{"formula": "cubic Ti", "sg": "Fm-3m, no. 225", "case": "at 4 gigapascals", "xc": "SevenNet-l3i5 (machine-learned potential)", "average volume per atom [A^3/atom]": 16.7, "experiment": "Ti (P63/mmc) at ambient pressure: volume 17.66 Å³/atom (diffraction)"}